Computed values

When Cd2Si2P3As (C2) is calculated with PBEsol (remark: without LO-TO splitting), the maximum zone-center phonon frequency (no LO-TO splitting) is 474 cm⁻¹. We ran HSE06 on Ti2CP (P6_3/mmc) and found that its calculated energy band gap is 0.00 eV. When MgZn3S4 (P-43m) (on the lattice of Zn3CdS4) is calculated with r2SCAN, the mean nearest-neighbour (NN) spacing is 2.377 angstrom and the average nearest-neighbor distance at the 4-coordinate Mg site is 2.447 angstrom. When LuScB2O6 (R-3) (+1% uniaxial strain along [0001]) is calculated with HSE06 (remark: without LO-TO splitting), the maximum zone-center phonon frequency (no LO-TO splitting) is 1266 cm⁻¹. We ran HISS on MgGeO3 (magnesium metagermanate) (P2_1/m) (+1.2% biaxial strain in the (001) plane) and found that its calculated energy band gap is 6.21 eV. In experiments on unstrained MgGeO3 (Pbca), the optical gap is 5.68 eV (polycrystal, 295 K, diffuse reflectance). When LuTiNO2 (I2_12_12_1) is calculated with PBEsol, the ΔEf is -2.75 eV per atom. We ran AM05 on TaPt2Al (P4/mmm) and found that its mean atomic volume is 15.0 A^3/atom. We ran r2SCAN on kesterite copper zinc germanium sulfide and found that its lattice parameter a is 5.307 angstrom, its length of lattice vector c is 10.53 angstrom, its crystallographic density Dx is 4.406 g cm⁻³, its mean nearest-neighbour (NN) spacing is 2.274 angstrom and its Cu–neighbour distance averaged over the 4 closest atoms is 2.292 angstrom. Experiment gives it a = 5.342, c = 10.51 Å (X-ray diffraction). Experiment gives Cu2ZnGeS4 (tetragonal) a density of 4.3561 g/cm³ (from lattice parameters, X-ray). When TaNbRh4Al6 (I4/mmm) is calculated with PBEsol, the mean atomic volume is 14.2 A^3/atom. We ran PET-MAD-S 1.6 (machine-learned potential) on In2AlP2Bi (P-3m1) and found that its ΔEf is -0.14 eV per atom. When Ti3Al5 (Cmmm) is calculated with HSE06, the calculated energy band gap is 0.00 eV. We ran PBEsol on Zr2TaNb5O12 (P1) and found that its mean atomic volume is 13.8 A^3/atom. We ran r2SCAN on FeAs2 (I4/mcm) (remark: without LO-TO splitting) and found that its maximum zone-center phonon frequency (no LO-TO splitting) is 241 cm⁻¹. We ran LDA on Ba2CuSeO6 (Fm-3m) and found that its near-Fermi-level density of states (DOS, window half-width ≈ 0.2 eV) is 0.620 states/eV per atom and its highest spin magnetic moment among all atomic sites is 0.000 μ_B. When In5N4P (R3m) is calculated with PBEsol (remark: without LO-TO splitting), the maximum zone-center phonon frequency (no LO-TO splitting) is 555 cm⁻¹. We ran PET-MAD-S 1.6 (machine-learned potential) on W3Te4 (P6_3/m) (on the lattice of Nb3Te4) and found that its frequency of the lowest Γ-point optical mode (negative values denote imaginary frequencies) is -69.03 cm⁻¹.